[r2SCAN+D3(BJ)] BaRhBiO6 in P312, neutral interstitial Rh, 27-atom simulation cell, with respect to the elemental phases: ΔEf = -2.8 eV
[hybrid DFT (HSE06)] Zn3GeSb4 in I-42m, neutral Zn vacancy (site 2 of 2), 32-atom cell, from the pure elements (remark: doubtful: it includes the strain energy of another functional's geometry): ΔEf = 1.2 eV
[PET-OMAD-S (machine-learned potential)] La2AuGa7 in P-4m2, neutral C interstitial, 30-atom simulation cell, with respect to the elemental phases: ΔEf = 2.1 eV
[DFT (r2SCAN)] SrMg2InGe in I4mm: D(E) averaged from about 0.2 eV below to about 0.2 eV above EF = 0.243 states/eV per atom
[DFT-LDA] CrAs2 in C2/m, (100) facet, 7.6 Å thick film: vacuum work function = 4.8 eV
[MACE-MPA-0 (machine-learned potential)] V2Pt9Ag in P4/mmm, neutral antisite Ag on the Pt sublattice (site 3 of 4), 24-atom simulation cell, with respect to the elemental phases: ΔEf = 1.0 eV
[r2SCAN-L] ZrP2O6F2 in P-3m1 (remark: doubtful): harmonic average of the effective mass of holes over crystal directions = 2.370 m₀
[HISS] Nb2Ru3In in P4/mmm, (110) facet, 9.0 Å thick film (remark: doubtful: it includes the strain energy of another functional's geometry): surface energy per unit area = 2.0 J m⁻²
[hybrid DFT (HSE06)] Ni5As2 in Ibam, (010) facet, 11.2 Å thick film (remark: doubtful: it includes the strain energy of another functional's geometry): surface energy per unit area = 1.6 J m⁻²
[MS-B86bl] Sc3GeN2 in P63/mmc, neutral Sc vacancy (3-fold site), 36-atom cell: D(E) averaged from about 0.4 eV below to about 0.4 eV above EF = 0.202 states/eV per atom
[DFT-LDA] K2MnCl4Br2 in I4/mmm: largest local magnetic moment (spin contribution) = 2.781 μ_B, magnetocrystalline anisotropy energy E_MCA (positive favors an easy axis) = -0.050 meV atom⁻¹, magnetocrystalline anisotropy energy density (positive for an easy axis) = -0.306 MJ/m³, orbital part of the moment on the most strongly magnetic element = 0.000 μ_B
[DFT-LDA] ordered Mg0.5Cd0.5S in Pmc21, neutral interstitial Cd, 32-atom simulation cell, with respect to the elemental phases (remark: doubtful: it includes the strain energy of another functional's geometry): ΔEf = 2.1 eV
[DFT (PBEsol)] ordered Zn0.375Cd0.625Se0.125Te0.875 in Pmm2 (remark: doubtful): optical extinction coefficient at a wavelength of 589 nm = 0.425, refractive index at 193 nm = 1.271, optical extinction coefficient at a wavelength of 193 nm = 2.301
[hybrid DFT (HSE06)] ScSbO4 in I41md, neutral Sc vacancy, 24-atom cell, from the pure elements (remark: doubtful: it includes the strain energy of another functional's geometry): ΔEf = 15.9 eV
[mBEEF] Hf4Ru3Ir, (100)-oriented film, thickness ≈ 11 Å, indexed as {110} in the underlying cubic cell, Fe substituted for the outermost Ru (remark: doubtful): vacuum work function = 4.3 eV
[MS-B86bl] PdSnTeSe3 in P21 (remark: doubtful: it includes the strain energy of another functional's geometry): energy relative to the composition-weighted average of PdSnSe4 and PdSnTe4 in their P21/c forms = -14.65 meV atom⁻¹
[DFT (r2SCAN)] WRu3Si2 in P4/mmm: D(E) averaged from about 0.4 eV below to about 0.4 eV above EF = 0.388 states/eV per atom
[hybrid DFT (HSE06)] Pb2SeTe in Pmmn, (100) surface, 4.4 Å film: computed E_gap = 1.6 eV; vs experiment: bulk PbSe0.5Te0.5 (alloy, Fm-3m): band gap = 0.3 eV (300 K, optical gap)
[hybrid DFT (HSE06)] Mo3SnS6Se2 in P3m1, As on the S site (site 2 of 6), 1-in-18 replacement (remark: doubtful: it includes the strain energy of another functional's geometry): ΔE_sub = 1.8 eV
[PET-OMAD-S (machine-learned potential)] SrMgPd2Ga in I-4m2, neutral missing Pd atom, 25-atom simulation cell, with respect to the elemental phases: ΔEf = 1.5 eV
[hybrid DFT (HSE06)] Cu2SnTe3 in Imm2, Pb on the Cu site, 1-in-10 replacement: D(E) averaged from about 0.4 eV below to about 0.4 eV above EF = 0.184 states/eV per atom
[PET-OMAD-S (machine-learned potential)] ordered Zr0.5Ti0.5N in I41/amd, (001) facet, 10.9 Å thick film: surface energy per unit area = 1.4 J m⁻²
[DFT (r2SCAN)] Ba6Mg2In in Fmmm, (100) facet, 12.1 Å thick film: vacuum work function = 2.5 eV
[hybrid DFT (HSE06)] Cd3Zn3S4Se2 in P-4m2, neutral S vacancy (site 2 of 2), 24-atom cell: computed largest eigenvalue gap in the neighborhood of the Fermi level = 1.962 eV, computed E_LUMO − E_HOMO = 1.962 eV
[DFT (r2SCAN)] TaWSi in Pnma: cell parameter a = 6.761 Å, unit-cell edge length b = 3.394 Å, length of lattice vector c = 8.046 Å
[DFT (r2SCAN)] A15 V3Au, Cd on the vanadium site, 1-in-24 replacement: D(E) averaged from about 0.4 eV below to about 0.4 eV above EF = 1.218 states/eV per atom
[HSE12s] Ag3BiSe4 in Pmn21, neutral missing Ag atom (site 1 of 2), calculated in a cell of 32 atoms (remark: doubtful: the cells may differ in a second way, such as a distortion that only some of them made, so their differences needn't come from the stated change): D(E) averaged from about 0.4 eV below to about 0.4 eV above EF = 0.433 states/eV per atom
[DFT (PBEsol)] PdAu in Pmma, (100) surface, 4.7 Å film: surface energy per unit area = 1.3 J m⁻²
[DFT (PBEsol)] Rb2NbCl6 in Fm-3m, (111) facet, 11.5 Å thick film: vacuum work function = 3.9 eV
[BEEF-vdW] MgYPt2 in Fm-3m, neutral Y-on-Pt antisite, 32-atom cell, from the pure elements (remark: doubtful: it includes the strain energy of another functional's geometry): ΔEf = 2.6 eV
[r2SCAN+SOC] PdNi2Sn4 in C2/m, (110) facet, 7.8 Å thick film: computed E_gap = 0.0 eV
[DFT (PBEsol)] SrHfIr2Al in I-4m2, (100) facet, 17.0 Å thick film (remark: doubtful): D(E) averaged from about 0.2 eV below to about 0.2 eV above EF = 0.503 states/eV per atom